Simulation summary

HSE run on trigonal germanium monosulfide [P3m1], isolated sheet, 2-layer finished: theoretical band gap = 1.9 eV [experimental value: GeS (Pnma): band gap 1.6 eV (nanostructure, 60 layers, absorption edge)]
HSE run on hexagonal Mg2Rh intermetallic [P-62m], (10-10) surface, 12.9 Å thick finished: theoretical band gap = 0.0 eV
r2SCAN+D3(BJ) run on monoclinic zirconium vanadium telluride (ZrV2Te6) [C2/m], isolated sheet, 1-layer-thick film finished: theoretical band gap = 0.0 eV
GGA-PBEsol run on PdPtGe [P4/nmm], (100) surface, 3.8 Å film finished: theoretical band gap = 0.0 eV
optPBE-vdW run on rhombohedral cesium potassium silver antimonide (Cs3K2AgSb2) [R-3m], (11-20) surface, 9.3 Å thick (remark: doubtful: the gap is so narrow that the bands may be crossed or inverted) finished: theoretical band gap = 0.1 eV
HSE run on cubic MnAu2Ga intermetallic [Fm-3m], (110) surface, 8.9 Å thick finished: theoretical band gap = 0.0 eV
r²SCAN run on Li2SiO3 [Cmc21] finished: theoretical band gap = 6.1 eV
r²SCAN run on orthorhombic RbKAu2 intermetallic [Amm2], (010) surface, 14.1 Å thick finished: theoretical band gap = 0.0 eV
HISS run on YbPt2B [P6222] finished: theoretical band gap = 0.0 eV
HSE run on SC16 gallium arsenide, (001) surface, 6.9 Å thick finished: theoretical band gap = 2.0 eV [experimental value: bulk GaAs (phase not stated): band gap 1.42 eV (298 K, direct, high purity)]
HSE run on monoclinic La6CO5 [C2/m], (010) surface, 10.9 Å thick finished: theoretical band gap = 0.0 eV
PBEsol+DMFT run on orthorhombic iron boride (Fe3B4) [Immm], (010) surface, 5.9 Å thick finished: theoretical band gap = 0.0 eV
HSE run on In5Sn2Bi4 [P2/m], (100) surface, 8.3 Å film finished: theoretical band gap = 0.0 eV
HSE12s run on orthorhombic titanium iridium oxide (Ti3IrO) [Cmcm], (110) surface, 5.7 Å thick finished: theoretical band gap = 0.0 eV
HISS run on tetragonal Ti4Nb3 intermetallic [I4/mmm], (110) surface, 6.9 Å thick finished: theoretical band gap = 0.0 eV
HISS run on W2Cr intermetallic, (101) surface slab, parent-cubic {310} orientation, with a thickness of about 12 Å finished: theoretical band gap = 0.0 eV